Simulation summary

We ran BEEF-vdW on NH₄Cl phase III and found that its B0 is 19 GPa. In experiments on NH4Cl (solid, Pm-3m), the bulk modulus is 18.2 GPa (single crystal, 300 K, from single-crystal elastic constants, cubic). We ran BLYP on cubic perovskite TlMnCl3 [Pm-3m] and found that its B0 is 30 GPa. When fcc Ca [Fm3̄m] is calculated with HSEsol, the B0 is 17 GPa. Measurements on Ca (Fm-3m) find a bulk modulus of 17 GPa (fcc). We ran DFT (LDA) on diaspore (AlO(OH)) [Pnma] and found that its B0 is 178 GPa. As measured, AlO(OH) (Pnma) has a bulk modulus of 145.3 GPa (ultrasonics by Haussühl). We ran rev-vdW-DF2 on bertrandite Be₄Si₂O₇(OH)₂ and found that its B0 is 71 GPa. As measured, it has a bulk modulus of 70 GPa (bertrandite, single crystal, isothermal, static compression). We ran r2SCAN+U, Reuss's bound at 300 K on MgCr₂O₄ [Cmcm] and found that its B0 is 192 GPa. In the lab, it shows a bulk modulus of 185.4 GPa (with its pressure derivative fixed at 4, by x-ray diffraction under pressure). When NaCl-type RbI is calculated with r2SCAN+rVV10, Reuss's bound at 300 K, the B0 is 11 GPa. In experiments on it, the bulk modulus is 11.08 GPa (NaCl structure, 298 K, from single-crystal elastic constants). When cubic CsPbCl₃ [Pm3̄m] is calculated with HSE06+D3, the B0 is 25 GPa. In experiments on it, the bulk modulus is 20.5 GPa (cubic perovskite, single crystal, 323 K, adiabatic, Hill average from single-crystal elastic constants, ultrasonic pulse). We ran r2SCAN+rVV10 on V [Im3̄m] and found that its B0 is 198 GPa. Experimentally, it has a bulk modulus of 155.6 GPa (bcc, 298 K, derived from single-crystal elastic constants). We ran optB88-vdW on monoclinic CsH₂PO₄ [P2₁/m] and found that its B0 is 26 GPa. We ran SCAN on Bi₂Ge₃O₉ [P6₃/m] and found that its B0 is 52 GPa. We ran vdW-DF-cx, Reuss's bound, as under hydrostatic pressure on CoBr₂ [P3̄m1] and found that its B0 is 20 GPa. In the lab, it shows a bulk modulus of 24.9 GPa. When zinc-blende ZnSe [F4̄3m] is calculated with OFR2, the B0 is 66 GPa. In the lab, it shows a bulk modulus of 62.4 GPa (zincblende). We ran PBE0 on NbN [Fm3̄m] and found that its B0 is 348 GPa. As measured, NbN (Fm-3m) has a bulk modulus of 292 GPa (single crystal, from measured single-crystal elastic constants). We ran DFT-HSE06 on α-NbO₂ [I4₁/a] and found that its B0 is 242 GPa. As measured, it has a bulk modulus of 235.42 GPa (tetragonal, 296 K, adiabatic, Hill average from single-crystal constants, ultrasonic pulse). When rutile-type CoF₂ is calculated with r2SCAN+U, Reuss's bound at 300 K, the B0 is 109 GPa. As measured, it has a bulk modulus of 102 GPa.